Computed values

trigonal SnGe2Se3 in P3m1 by HSE06 (remark: doubtful: the gap is so narrow that the bands may be crossed or inverted) => calculated smallest direct gap 0.052 eV
tetragonal NiRuSi4 in P4/mmm by r2SCAN (remark: doubtful: the cell and its end members may not have kept one structure) => energy of mixing from NiSi2 and RuSi2 in the Fm-3m structure -62.95 meV/atom
monoclinic Sc2AlN3 in P2/m, Hf_{Sc} (site 2 of 3), 1 in 8 by PBE => lattice constant a 5.406 Å, lattice constant b 3.105 Å, lattice constant c 7.609 Å, mean distance from the doped site to its 6 nearest neighbours 2.188 Å, change in volume per atom 0.130 %
Cu, (111) film, about 8 Å thick, with Pd for the outermost Cu by MS2 (remark: doubtful) => work function 5.1 eV
(010) orthorhombic PtPdSi2 surface in Pmc21, 12.0 Å film by PBE (remark: doubtful: it includes the strain energy of another functional's geometry) => surface energy 2.0 J/m²
trigonal InAl3Ga2As6 in P3m1 by PBE => calculated widest gap near the Fermi level 0.381 eV, calculated gap between filled and empty levels 0.381 eV
monoclinic RbBSe3 in P21/c by SevenNet-l3i5 (machine-learned potential) => volume 29 Å³ per atom; vs experimental value: volume 26.77 Å³/atom (diffraction)
monoclinic PdSeS in P21/c, neutral Se_{Pd} (site 1 of 2), 24-atom cell by HSE06 => calculated widest gap near the Fermi level 0.600 eV, calculated gap between filled and empty levels 0.600 eV; vs experimental value: undoped PdSeS (alloy, Pbca): band gap 0.65 eV
tetragonal Mg2SiGeP4 in I-4 by PBEsol+D3(BJ) => volume 21 Å³ per atom
trigonal Al3SbAs2 in P3m1 by PBEsol => calculated widest gap near the Fermi level 0.677 eV, calculated gap between filled and empty levels 0.677 eV
orthorhombic boron nitride (BN) in Fmm2, neutral v_{N}, 24-atom cell by LDA (remark: doubtful) => net spin moment of the cell 0.453 μB, largest spin moment on one atom 0.115 μB
(010) orthorhombic BaAg2TiS4 surface in I222, 3.5 Å film by LDA => surface energy 0.4 J/m²
(11-20) hexagonal Ca2Cl3Br surface in P-6m2, 7.1 Å film by revPBE+D3(BJ) => electron affinity 1.9 eV
AuAlTe2 in P3m1, (11-20) surface, 6.6 Å film by LDA => electron affinity 4.7 eV
(10-10) trigonal Sn3SeTe2 surface in P-3m1, 7.6 Å film by PBEsol => electron affinity 4.4 eV
aluminium chloride (AlCl3), Ge_{Al} in a sheet, 12.5% Ge by HSE06+D3(BJ) => ionization energy 6.9 eV